First-principles data

monoclinic GeSi₂N₄ (P2₁/m, monoclinic), (001) facet, 13.6 Å film | PBEsol+D3(BJ) | E_vac − E_CBM: 4.2 eV
trigonal ordered CaZnS₁.₅Se₀.₅ (P3m1, trigonal), (112̄0) facet, 4.2 Å film | r²SCAN | E_vac − E_CBM: 2.7 eV
rhombohedral CNH₆F (R3m, rhombohedral), ultrathin sheet, 3 layers | r2SCAN+D3(BJ) (remark: doubtful) | E_vac − E_CBM: 6.6 eV
CaPbTe2 (R-3m), (11-20) surface, 4.5 Å film | PBE0@PBE | E_vac − E_CBM: 2.3 eV
monoclinic YCN (C2/m, monoclinic), (010) facet, 5.6 Å film | GGA-PBEsol | E_vac − E_CBM: 2.4 eV
θ-Al2O3 (C2/m), (100) surface, 22.9 Å film | GGA-PBE | E_vac − E_CBM: 2.5 eV; vs experiment: Al2O3 (phase not stated): electron affinity = 1.35 eV
rhombohedral Bi₂Te₃ (R3̄m, rhombohedral), ultrathin sheet, 3 layers | LDA | E_vac − E_CBM: 4.5 eV; vs experiment: Bi2Te3 (R-3m): electron affinity = 5.2 eV
tetragonal CdTeMoO₆ (P4̄2₁m, tetragonal), ultrathin sheet, 1 layer | PBE+D3(BJ) | E_vac − E_CBM: 4.8 eV
rhombohedral SnBiSbTe₄ (R3m, rhombohedral), ultrathin sheet, 2 layers | rev-vdW-DF2 (remark: doubtful) | E_vac − E_CBM: 4.6 eV
SnGeSb4Te8 (P2/m), sheet, 1 layer | optB86b-vdW | E_vac − E_CBM: 4.3 eV
Ti4N4Cl3Br (Fmm2), sheet, 1 layer | PBE0 (remark: doubtful) | E_vac − E_CBM: 5.2 eV
rhombohedral C (R3̄, rhombohedral), (101̄1) facet, 13.4 Å film, hydrogen-capped | HSE06@PBE | E_vac − E_CBM: 0.8 eV
tetragonal Ga₂AlP₂As (I4̄m2, tetragonal), (100) facet, 7.8 Å film | HSE06@PBE | E_vac − E_CBM: 3.9 eV
CsGeBr2Cl (Cm), (010) surface, 12.0 Å film | HSE06@PBE | E_vac − E_CBM: 2.8 eV
hexagonal YNbN₂S (P6̄m2, hexagonal), (112̄0) facet, 5.5 Å film | GGA-PBEsol | E_vac − E_CBM: 4.3 eV
monoclinic ordered GaTe₀.₅Se₀.₅ (Cm, monoclinic), ultrathin sheet, 4 layers | r2SCAN+D3(BJ) (remark: doubtful) | E_vac − E_CBM: 4.7 eV
WZ InP, (101̄0) facet, 3.6 Å film | GGA-PBEsol | E_vac − E_CBM: 3.6 eV; vs experiment: InP (zincblende, F-43m): electron affinity = 4.37 eV
CdSe, (10-10) film, about 15 Å thick, with S for the outermost Se | RPBE | E_vac − E_CBM: 4.4 eV
Bi3SbTe6 (Pm), sheet, 2 layers | LDA | E_vac − E_CBM: 4.7 eV
trigonal ordered Cd₀.₅Zn₀.₅O (P3m1, trigonal), (112̄0) facet, 10.1 Å film | GGA-PBEsol | E_vac − E_CBM: 5.1 eV
alpha-NaVO₃ (C2/c, monoclinic), (001) facet, 8.4 Å film | LDA | E_vac − E_CBM: 3.9 eV
α-GeSe, ultrathin sheet, 4 layers | LDA | E_vac − E_CBM: 4.1 eV; vs experiment: GeSe (Pnma): electron affinity = 4.27 eV (ionisation energy less the band gap)
MgO, (110) facet, 10.4 Å film | LAK | E_vac − E_CBM: 2.4 eV; vs experiment: MgO (Fm-3m): electron affinity = 1 eV
hexagonal InAlO₃ (P6₃/mmc, hexagonal), (101̄0) facet, 11.3 Å film | HSE | E_vac − E_CBM: 3.8 eV